At the r2SCAN meta-GGA level, Mg4TiGe3O12 [R-3] shows a volume of 9.8 Å³/atom.
According to r2SCAN meta-GGA, Rb4SiO4 [I-4] (non-spin-polarized) has a volume of 20.8 Å³/atom.
At the r2SCAN+rVV10 level, H2Si2C2O [P-3m1] shows a volume of 9.6 Å³/atom.
According to r2SCAN meta-GGA, Ho2Pt [Pnma] has a volume of 24.2 Å³/atom.
At the r2SCAN meta-GGA level, Bi3O4F [I23] shows a volume of 16.9 Å³/atom.
At the r2SCAN+rVV10 level, SrPtSi [P213] shows a volume of 22.7 Å³/atom.
At the r2SCAN meta-GGA level, MgSn2O3 [Pnma] shows a volume of 15.7 Å³/atom.
At the r2SCAN meta-GGA level, LaHf2N3 [P63/mmc] shows a volume of 13.4 Å³/atom.
Measurements on Ca3SiO5 (Cm) find a volume of 13.36 Å³/atom (diffraction). According to r2SCAN meta-GGA, Ca3SiO5 [P4/ncc] has a volume of 13.2 Å³/atom.
According to r2SCAN+rVV10, Sc5PbB8Bi [P3m1] has a volume of 13.3 Å³/atom.
According to DFT (PBEsol), CaB2C2 [P4/mbm] has a volume of 10.4 Å³/atom.
At the DFT (PBEsol) level, Ni2MnGa [Fm-3m] shows a volume of 11.6 Å³/atom.
According to r2SCAN meta-GGA, Ti4Ir2B3C2 [P-3m1] (non-spin-polarized) has a volume of 10.6 Å³/atom.
At the r2SCAN+rVV10 level, Y2Zr4C5F2 [R-3m] shows a volume of 13.6 Å³/atom.
In experiments on NbBO4 (I41/amd), the volume is 8.81 Å³/atom (diffraction). At the r2SCAN meta-GGA level, NbBO4 [I41/amd] shows a volume of 8.9 Å³/atom.
According to r2SCAN meta-GGA, KBiO3 [P-31c] has a volume of 17.2 Å³/atom.
According to r2SCAN+rVV10, Zn2SnO2 [P2/m] has a volume of 15.1 Å³/atom.
According to r2SCAN meta-GGA, Hf6Pd16Ga7 [Fm-3m] has a volume of 16.0 Å³/atom.
According to r2SCAN+U+rVV10, CuNiO2 [C2/m] has a volume of 9.5 Å³/atom.
At the r2SCAN meta-GGA level, Ti16NbRu15 [Fm-3m] shows a volume of 14.6 Å³/atom.
Experiment gives PbO (P4/nmm) a volume of 19.68 Å³/atom (77 K, diffraction). According to r2SCAN meta-GGA, PbO [Ibam] has a volume of 20.6 Å³/atom.
At the r2SCAN+rVV10 level, Hf2CuPb [P4/nmm] shows a volume of 21.0 Å³/atom.
In experiments on LiGaGeO4 (R-3), the volume is 12.41 Å³/atom (diffraction). According to r2SCAN meta-GGA, LiGaGeO4 [I-4] has a volume of 12.5 Å³/atom.
At the r2SCAN+D4 level, Ta2VO3(AsO4)3 [P2/c] shows a volume of 11.9 Å³/atom.
At the r2SCAN meta-GGA level, BaAu4In4 [P42/nmc] shows a volume of 24.6 Å³/atom.
According to r2SCAN meta-GGA, MgInAlO4 [P4122] has a volume of 10.8 Å³/atom.
At the r2SCAN+rVV10 level, Li2BeGaAlS5 [C2] shows a volume of 18.4 Å³/atom.
According to r2SCAN meta-GGA, NbMoAs2S4 [P-1] has a volume of 21.1 Å³/atom.
According to r2SCAN meta-GGA, Ga3Si6N11 [P-62m] has a volume of 12.3 Å³/atom.
According to HSEsol, Ag16In16PSe15S15At [P1] has a volume of 25.7 Å³/atom.
According to r2SCAN meta-GGA, KBaRhMoO6 [F-43m] has a volume of 12.5 Å³/atom.
At the r2SCAN meta-GGA level, Co2GeSi [P21] shows a volume of 11.2 Å³/atom.